Calculated properties

formula & symmetry & method & result & experiment \\
\hline
Cu$_{2}$Te$_{2}$Se & P$\bar{1}$, triclinic & r²SCAN & states at the Fermi level per eV per atom of its element (Cu 3d) 0.11; states at the Fermi level per eV per atom of its element (Te 5s) 0.008; states at the Fermi level per eV per atom of its element (Te 5p) 0.28; states at the Fermi level per eV per atom of its element (Se 4p) 0.22 & - \\
Sc$_{2}$MgRh$_{4}$In & P4/mmm, tetragonal & r²SCAN & shear modulus 72.6 GPa; Young's modulus 188 GPa; Poisson ratio 0.29; density 8.32 g/cm³; hydrostatic bulk modulus 152 GPa; universal anisotropy index 0.01 & - \\
C$_{4}$H$_{14}$Br$_{2}$N$_{2}$NiO$_{6}$ & P2$_{1}$/c, monoclinic & r2SCAN+U+rVV10 & electron density of states mass 15 m_e; effective density of conduction states at 300 K 1.5e+21 per cm³; distance to the next conduction band of its spin 0.00 eV; distance to the conduction bottom of the other spin 0.35 eV; hole mass 6.2 m_e; hole mass within layers 4.2 m_e & - \\
SiP & R3m & HSE06 & theoretical band gap 0.88 eV & SiP (Cmc21): band gap 1.71 eV \\
Y$_{2}$Ni$_{3}$Rh & R$\bar{3}$m, rhombohedral & r²SCAN & bulk modulus 138 GPa & - \\
Mg$_{3}$FeO$_{6}$ & R$\bar{3}$, rhombohedral & r2SCAN+U & states at the Fermi level per eV per atom of its element (Fe 3d) 0.042; states at the Fermi level per eV per atom of its element (O 2p) 0.92 & - \\
DyNiIn2 & Cmcm & r²SCAN & resistivity times mean free path along worst axis 29.7 ×10⁻¹⁶ Ω m² & - \\
NiFeCl5 & C2/c & r2SCAN+U+rVV10 shifted to the HSE06 gap & refractive index at 589 nm (at 3° from a) 2.04; refractive index at 589 nm (along b) 2.15; refractive index at 589 nm (nearly perpendicular to the ab plane) 2.20 & - \\
ZrMnGe & Pnma, orthorhombic & r²SCAN & magnetic moment 0.00 μB/atom & - \\
Pr$_{2}$O$_{2}$(CO$_{3}$) & Cmcm, orthorhombic & r²SCAN & formation energy -2.94 eV/atom & - \\
SrAg$_{4}$Ge$_{2}$ & Cmmm, orthorhombic & r²SCAN & absorption of a small sphere in water (400 to 700 nm) 23 μm²/μm³; absorption of a small sphere in water (700 to 1350 nm) 7.7 μm²/μm³ & - \\
Na$_{2}$AlF$_{5}$ & Cmcm, orthorhombic & r²SCAN & theoretical least direct gap 7.34 eV & - \\